Q: What does v2-sregTM give for tetragonal Co1 Ga4 Ir3 Y2 (space group P-4m2)?
A: The density of states within about 0.4 eV of the Fermi energy is 0.507 states/eV per atom.

Q: What does HSEsol give for a (1 1 0)-oriented surface of orthorhombic Au1 La2 Ni2 (space group Cmmm) (11.3 Å thick layer)?
A: The calculated bandgap energy is 0.00 eV.

Task: estimate the vdW-DF-cx result for the Pb$_{\mathrm{In}}$ defect in tetragonal Ag1 Cd2 In1 S4 (space group I-42m) (substitution level 1/5) (remark: doubtful: the moment doesn't fit the electron count, so bands are partly filled on this k-mesh).
Answer: calculated largest energy gap near the Fermi level 0.357 eV and calculated occupied-unoccupied gap 0.000 eV

Q: What does BEEF-vdW give for triclinic B1 P6 Pt3 Si8 (space group P1) (closely spaced impurity pair) (remark: doubtful: it includes the strain energy of another functional's geometry)?
A: The E(pair) − E(isolated defects) is -0.062 eV.

Q: What does HSE06 give for the V$_{\mathrm{Te}}^{×}$ defect (next to 2 Hg and 2 Zn) in monoclinic Hg3 Se4 Te2 Zn3 (space group Cm) (simulation box of 36 atoms)?
A: The calculated largest energy gap near the Fermi level is 1.529 eV and the calculated occupied-unoccupied gap is 1.529 eV.

Q: What does r²SCAN give for the H$_{\mathrm{i}}^{×}$ defect in cubic Ir1 Pd1 Si1 (space group F-43m) (simulation box of 48 atoms)?
A: The density of states within about 0.4 eV of the Fermi energy is 0.326 states/eV per atom.

Q: What does PBEsol give for orthorhombic Pb5 Se3 Te2 (space group Immm)?
A: The volume is 30.4 A^3/atom.

Q: What does HSE06 give for a sheet of CoSe2 (space group P-3m1) (1 layer)?
A: The calculated bandgap energy is 0.00 eV.
As measured, bulk CoSe2 (Pa-3) has a band gap of 0 eV (a metal, no gap).

Q: What does PET-OMat-S (machine-learned potential) give for Mg substituting for Ag (next to 12 Ag) in AuAg7 (space group Fm-3m) (1 in 28)?
A: The energy of substitution is -0.65 eV.

Task: estimate the PBEsol result for the Hf$_{\mathrm{Ta}}$ defect in cubic Ni1 Ta3 (space group Pm-3n) (substitution level 1/24).
Answer: density of states within about 0.4 eV of the Fermi energy 0.953 states/eV per atom

Task: estimate the HSE06 result for a (1 1 0)-oriented surface of tetragonal B1 In1 N2 (space group I-42d) (4.8 Å thick layer).
Answer: calculated bandgap energy 1.49 eV

Task: estimate the HSE06 result for rock-salt HfC (space group Fm-3m).
Answer: density of states within about 0.4 eV of the Fermi energy 0.104 states/eV per atom